DFT results

| compound | symmetry | case | method | remark | result | observed |
|---|---|---|---|---|---|---|
| VMoS3Se | No. 156 | - | rVV10 | - | magnetization M 0.14 Bohr magnetons per atom | - |
| AlGaV2O8 | P-1 | - | M05-2X | - | calculated energy band gap 6.65 eV | - |
| intermetallic Ni3In4Sn | No. 99 | - | rSCAN | doubtful | N(E) within ~0.2 eV of EF 0.418 states/eV per atom | - |
| CrPt9Au2 | P4/mmm | on the lattice of CrPt9Cu2 | HSE06 | - | calculated energy band gap 0.00 eV | - |
| TlAgCdS2 (thallium silver cadmium sulfide) | No. 13 | - | PET-OMAD-S (machine-learned potential) | without LO-TO splitting | ω_max(Γ) 334 cm-1 | - |
| Y2ZrO3 (yttrium zirconium oxide) | No. 164 | - | MACE-MPA-0 (machine-learned potential) | - | formation energy per atom -2.72 eV per atom | - |
| K2NaUBr6 (potassium sodium uranium bromide) | No. 225 | - | SevenNet-0 (machine-learned potential) | - | lowest q = 0 optical phonon frequency ν_opt (minus sign if imaginary) -34.56 cm-1 | - |
| TiCoC2 (titanium cobalt carbide) | No. 129 | - | MACE-MPA-0 (machine-learned potential) | - | formation energy per atom -0.27 eV per atom | - |
| In2TiF6 (indium titanium fluoride) | No. 164 | +1.6% uniaxial strain along [1-100] | N12-SX | - | calculated Eg (direct) 3.883 eV | - |
| intermetallic Hf2ReRh | No. 123 | - | PET-OMat-S (machine-learned potential) | - | V/N 17.5 Å3/atom | - |
| Ti3Sn | Pm-3m | - | vdW-DF-C09 | - | formation energy per atom -0.29 eV per atom | - |
| ordered Sn0.2Ge0.8S0.6Te0.4 | No. 107 | - | LDA | - | calculated energy band gap 0.22 eV | - |
| intermetallic CaCuAuSn2 | No. 2 | - | r2SCAN | - | V/N 22.8 Å3/atom | - |
| LuScTa2O8 | P2 | -0.75% biaxial strain in the (100) plane | r2SCAN | - | a-axis lattice constant 4.957 Å; lattice constant b 5.668 Å; cell length c 5.141 Å; mass density 8.168 g/cm3; mean NN distance 1.963 Å; shortest Sc–neighbor distance in the first coordination shell 2.110 Å | - |
| intermetallic Sc2FeAl4Sn2 | No. 139 | - | AM05 | - | formation energy per atom -0.47 eV per atom | - |
| SrLaZn2Si2 (strontium lanthanum zinc silicide) | No. 51 | - | SevenNet-l3i5 (machine-learned potential) | - | incompressibility 59 GPa | - |
| In7P5As2 | No. 119 | - | SCAN+rVV10 | - | calculated energy band gap 0.57 eV | - |
| HfMoZr2Si4 | Pmmm | - | HSE06 | - | calculated energy band gap 0.00 eV | - |
| MnFePd2 | I4/mmm | on the lattice of TiFePd2 | r2SCAN-L | - | magnetization M 1.87 Bohr magnetons per atom | - |
| PbCd2SnSe4 (lead cadmium tin selenide) | No. 5 | - | PET-OMAD-S (machine-learned potential) | - | V/N 24.7 Å3/atom | - |
| VMo2Si2C5 | P3m1 | - | r2SCAN | - | formation energy per atom 0.14 eV per atom | - |
| intermetallic La4Co2ZnCd2 | No. 6 | - | PBEsol | - | V/N 23.6 Å3/atom | - |
| Mn5Ga2Si (manganese gallium silicide) | No. 139 | - | r2SCAN | - | magnetization M 0.00 Bohr magnetons per atom | - |
| bismuthinite (Bi2S3) | Pnma | +3% biaxial strain in the (100) plane | rev-vdW-DF2 | - | V/N 25.8 Å3/atom | unstrained Bi2S3 (Pnma): volume 24.91 Å³/atom (diffraction) |
| ZrTi2PdNi3P4 | No. 6 | -1.5% biaxial strain in the (001) plane | r2SCAN | - | N(E) within ~0.4 eV of EF 0.393 states/eV per atom; E_strained − E_unstrained 6.090 meV/atom; average in-plane stress (tensile positive) -4.473 GPa | - |
| Sc2MnCuSi4 | Amm2 | +1.2% biaxial strain in the (001) plane | r2SCAN | - | V/N 14.7 Å3/atom | - |
| Zn3Sn3Se4Te2 | No. 12 | - | PBEsol | - | V/N 24.3 Å3/atom | - |
| intermetallic NbIrCu4 | No. 216 | - | HISS | - | incompressibility 220 GPa | - |
| Ruddlesden-Popper Ba2SnO4 | - | at 3 GPa | mBJ | - | absorption edge at α = 10 μm⁻¹ 5.471 eV; 589 nm reflectivity 9.902 %; n(589 nm) 1.918; extinction coefficient k at 589 nm 0.000; n(193 nm) 2.367; extinction coefficient k at 193 nm 0.365 | - |
| intermetallic MoNi3 | No. 59 | +2.4% biaxial strain in the (001) plane | MACE-MPA-0 (machine-learned potential) | - | E_strained − E_unstrained 16.35 meV/atom; average in-plane stress (tensile positive) 8.810 GPa | - |
| ordered Rb1.5Na0.5AgBi | No. 6 | - | PET-OMat-S (machine-learned potential) | without LO-TO splitting | ω_max(Γ) 155 cm-1 | - |
| Ba2CoNaN (barium cobalt sodium nitride) | No. 123 | - | r2SCAN | - | c33 194.5 GPa; c44 16.77 GPa; ν (Hill average) 0.273; polycrystalline longitudinal sound velocity 3.922 km s⁻¹; polycrystalline shear wave velocity 2.193 km s⁻¹; Debye temperature ΘD from the average sound velocity 247.9 K | - |